Simulation summary

PBEsol+D3(BJ) gives PbSb2O6-type strontium metaantimonate [P-31m, No. 162] a calculated band gap of 2.63 eV. Experiment gives it a band gap of 5.0 eV (powder, optical).

MACE-MPA-0+D3(BJ) (machine-learned potential) predicts that beta-indium(II) selenide ((0001) in-plane biaxial strain of +0.8%) has a mean atomic volume of 30.7 A^3/atom.

PBE predicts that CuBiTe2 [R3m] (at 1 GPa) has an a of 4.411 Å, a cell length c of 23.21 Å, a density ρ of 6.720 g/cc, an average nearest-neighbor distance of 2.718 Å, a minimum distance from Cu to its nearest neighbors of 2.559 Å and a longest Cu bond length in the first coordination shell of 2.700 Å.

PBEsol predicts that sulphur (S) [P3121, No. 152] has an electron effective mass of 1.39 m0.

PBEsol gives PtPdSi2 [Pmn21, No. 31] (+1% axial strain in the [100] direction) a mean atomic volume of 14.8 A^3/atom.

PBEsol gives Al2TaCo3 [Cm, No. 8] an E_form of -0.24 eV/atom.

PBE predicts that MnP-type FeP [Pnma] (-2% biaxial strain in the (010) plane) (remark: doubtful) has a N(E) within ~0.2 eV of EF of 0.361 states/eV per atom and a ΔE vs. the undeformed cell of 12.40 meV atom⁻¹.

PET-OMat-S (machine-learned potential) gives Ta3Cu [Pm-3m, No. 221] a mean atomic volume of 16.9 A^3/atom.

PBE gives Ba2PCl [R-3m, No. 166] (+4.5% axial strain in the [1-100] direction) a calculated minimum direct energy gap of 0.953 eV.

PET-OMAD-S (machine-learned potential) gives Ba2TiSnO6 [P4mm, No. 99] ((001) biaxial strain, ε∥ = +2%, ε⊥ = 0) a ΔE vs. the undeformed cell of 11.68 meV atom⁻¹ and an average of the two in-plane principal stresses (tension taken as positive) of 6.611 GPa.

PBEsol predicts that RuPtNiSi6 [Imm2] has an E_form of -0.48 eV/atom.

PBEsol gives a two-dimensional structure of Mn2SbPSe6 (remark: not the ground state) a net magnetization of 0.80 μB/atom.

PBEsol gives ordered Si0.5Ge0.5 [P3m1, No. 156] ((0001) in-plane biaxial strain of +3.6%) an a of 4.071 Å, a cell length c of 9.485 Å, a density ρ of 3.686 g/cc, an average nearest-neighbor distance of 2.413 Å, a minimum distance from Si to its nearest neighbors of 2.406 Å and a longest Si bond length in the first coordination shell of 2.466 Å.

PBEsol predicts that NiAg3 [Pm-3m] (remark: doubtful: it includes the strain energy of another functional's geometry) has an E_form of 0.21 eV/atom.

PBEsol gives germanium oxide (GeO2) [C2221, No. 20] ((001) in-plane biaxial strain of -2%) (remark: doubtful) a direction-averaged hole mass mh (harmonic mean) of 4.517 m0.

PBEsol+D3(BJ)-ATM gives anhydrous lithium hydroxide (LiOH) [P4/nmm, No. 129] (-2.4% axial strain in the [110] direction) a mean atomic volume of 8.1 A^3/atom. As measured, unstrained LiOH (P4/nmm) has a volume of 9.08 Å³/atom (diffraction).

PBE gives PdPtTe2 [Pmmm] a mean atomic volume of 28.2 A^3/atom.

PBE predicts that a two-dimensional structure of SnPt3S2Se6 (uniaxial strain εxx = +0.8%, x ∥ shortest lattice vector) has an electron affinity (EA) of 4.54 eV.

SevenNet-l3i5 (machine-learned potential) gives Pb2NbTiO6 [R3m] (remark: without LO-TO splitting) a highest phonon wavenumber at q = 0 (without LO–TO splitting) of 681 cm⁻¹.

PW91 gives a sheet of ZrSnS4 an ionization potential of 6.64 eV.

EAM (force field) predicts that PdPtNi2 [P4mm, No. 99] (remark: without LO-TO splitting) has a highest phonon wavenumber at q = 0 (without LO–TO splitting) of 271 cm⁻¹.

EAM (force field) gives W3Ni2Al4 [C222, No. 21] (remark: without LO-TO splitting) a highest phonon wavenumber at q = 0 (without LO–TO splitting) of 317 cm⁻¹.

PBE predicts that ZrNbC2 [R-3m, No. 166] has a N(E) within ~0.2 eV of EF of 0.314 states/eV per atom and an avg. Fermi velocity vF of 6.344 10⁵ m/s.

r2SCAN predicts that ordered Si0.5Sn0.5 [P3m1, No. 156] has an E_form of 0.16 eV/atom.